Simulation summary

crystal  space group  case  observed  method  remark  result
Ba2CrVS6  P-3m1  -  -  PET-OMat-S (machine-learned potential)  without LO-TO splitting  highest-frequency Γ mode without LO–TO splitting 343 1/cm
Nb2S2SeTe  P3m1  P3m1 site ordering, fraction of unlike pairs = 27%  -  MACE-MPA-0 (machine-learned potential)  doubtful: it includes the strain energy of another functional's geometry  heat of formation -0.80 eV per atom
W3Mo4  R3m  +1.5% uniaxial deformation along [0001]  -  PW91  -  density of states N(E) averaged over approximately E_F ± 0.2 eV 0.535 states/eV per atom
Mg4SiGe  P4/mmm  -  -  r2SCAN meta-GGA  -  bulk modulus B 58 GPa
Co5Ag6Cu  P3m1  -  -  EAM (force field)  -  volume per atom 14.4 Å³ per atom
rock-salt rubidium bromide  -  biaxially strained by +3% in the (110) plane  RbBr (Fm-3m): highest zone-centre phonon 88 cm⁻¹ (film, far-infrared transmission)  DFT (PBEsol)  without LO-TO splitting  highest-frequency Γ mode without LO–TO splitting 89 1/cm
WSeTe  -  sheet, -1% biaxial strain in its plane  -  Stillinger-Weber (force field)  -  E(ε) − E(0) 2.719 meV/atom; mean normal membrane stress (tension positive) -1.315 N/m
SnGeSi2O8  Pm  biaxially strained by -1.5% in the (100) plane  -  r2SCAN meta-GGA  -  E(ε) − E(0) 6.287 meV/atom; average in-plane normal stress (+ tensile, − compressive) -6.968 GPa
MnZnPd2  Pmmm  -  -  DFT (PBE)  -  density of states N(E) averaged over approximately E_F ± 0.2 eV 0.313 states/eV per atom; average band velocity magnitude at E_F 6.300 10⁵ m/s; spin polarization around the Fermi energy -15.31 %; highest spin magnetic moment among all atomic sites 3.887 μB
Na2GeO3 (sodium metagermanate)  Cmc21  biaxially strained by +1.5% in the (001) plane  unstrained Na2GeO3 (Cmc21): volume 13.83 Å³/atom (diffraction)  DFT (PBEsol)  -  volume per atom 14.2 Å³ per atom
GaVC2  P3m1  biaxially strained by +3.6% in the (0001) plane  -  DFT (PBEsol)  -  unit cell dimension a 3.516 Å; c-axis lattice parameter 9.039 Å; density ρ 4.966 g/cm³; average distance from each atom to its closest neighbor 1.983 Å
CdPbSSe  Pmm2  -  -  LAK  -  heat of formation -0.68 eV per atom